Computed values

Calculations on ordered Mg0.5Cd0.5Te in P-4m2 with PBE yield a D_calc of 4.606 g/cm3, a mean distance to the closest neighbouring atom of 2.830 Å, a lattice parameter a of 4.650 Å, a c lattice constant of 6.536 Å and an average Mg-site bond length (4 nearest neighbors) of 2.818 Å.
Calculations on RhCuAl in P3m1 (under an applied pressure of 9 GPa) with AM05 yield a computed band-gap energy of 0.00 eV.
Calculations on Ti2Si3C5 in P3m1 (under an applied pressure of 2 GPa) with PBE yield a CBM effective mass of 0.70 m_0.
Calculations on Sc2InGa2N5 in R-3m (+0.75% (0001) biaxial strain) with PBE yield a V/N of 11.2 Å^3/atom.
With PBEsol, we obtain for AgAu5AlSn in R3m (in the AgCu5AlSn lattice) a mean distance to the closest neighbouring atom of 2.576 Å and a mean distance between the Au site and its first-shell neighbors of 2.745 Å.
With PBEsol, we obtain for ordered Sc0.5In0.5N in P4/mmm ([100] axis strained uniaxially by -1%) (remark: without LO-TO splitting) a highest optical phonon frequency at Γ of 502 cm^-1.
Calculations on VWS2Se2 in P3m1 with rev-vdW-DF2 yield a V/N of 18.9 Å^3/atom.
Calculations on HfGe in Cmcm with PBEsol (remark: doubtful: it includes the strain energy of another functional's geometry) yield an E_f of -0.51 eV/atom.
Calculations on Al4P2AsSb in Cm (in the Ga4P2AsSb lattice) with r²SCAN yield a computed minimum direct energy gap of 1.161 eV.
Calculations on Mg4Zn4S5Se3 in R3m (-1% biaxial strain in the (0001) plane) with PBEsol yield a V/N of 21.8 Å^3/atom.
Calculations on zinc-blende indium monophosphide ([001] axis strained uniaxially by +2.4%) with GFN1-xTB (tight binding) (remark: without LO-TO splitting) yield a highest optical phonon frequency at Γ of 331 cm^-1. In the lab, unstrained InP (zinc blende, F-43m) shows a highest zone-centre phonon of 305 cm⁻¹ (single crystal, 300 K, Raman scattering).
With PBE0, we obtain for ordered Sn0.375Si0.125Ge0.5 in P3m1 (-1.2% (11-20) biaxial strain) (remark: doubtful: the step to a band edge, which was taken from another method's bands, may not hold here) a computed band-gap energy of 0.71 eV.
Calculations on a 2D sheet of corrosive sublimate with PBEsol yield an electron affinity χ of 5.07 eV.
Calculations on stannic sulfide in I-42d (under +3.6% shear between [001] and [110]) with revPBE yield an orientationally averaged effective hole mass (harmonic average) of 0.493 m_0.
With optB88-vdW, we obtain for Sn2AsF in Pmn21 (remark: doubtful) an orientationally averaged effective hole mass (harmonic average) of 0.593 m_0.
With LDA, we obtain for RuCoNi2 in Cc a density of states within about 0.2 eV of the Fermi energy of 1.585 states/eV per atom, a spin polarization near the Fermi level of -28.06 % and a maximum atom-resolved spin moment of 1.445 Bohr magnetons.
With PBEsol, we obtain for CaGaN in P4/nmm a V/N of 15.6 Å^3/atom. Measurements on it find a volume of 16.05 Å³/atom (diffraction).
With PBE, we obtain for ordered TiSi0.625Ge0.375 in Cm an E_f of -0.56 eV/atom.
Calculations on HoMn4Al8 in I4/mmm with PBE yield an E_f of -0.35 eV/atom.
With r²SCAN, we obtain for Cd2HgZnS4 in P3m1 (+0.8% (0001) biaxial strain) a computed band-gap energy of 1.06 eV.
With PBEsol, we obtain for a 2D sheet of WSSe (biaxial in-plane strain ε = -1%) a softest optical mode frequency at q = 0 (negative if unstable) of 202.8 cm^-1.
With MACE-MPA-0 (machine-learned potential), we obtain for MoRh3 in Pm-3m an arithmetic mean of the Voigt and Reuss shear moduli of 167.0 GPa, an aggregate Young's modulus Y (VRH) of 421.3 GPa, an elastic constant C11 of 472.0 GPa, an elastic constant C12 of 204.9 GPa, an elastic constant C44 of 194.0 GPa and a VRH Poisson's ratio of 0.261.
Calculations on AlBP2 in P3m1 (+2% (0001) biaxial strain) with PBE yield a CBM effective mass of 0.41 m_0.
Calculations on CrAl3 in Pm-3m (in the CrIr3 lattice) with PBE yield a softest optical mode frequency at q = 0 (negative if unstable) of 250.6 cm^-1.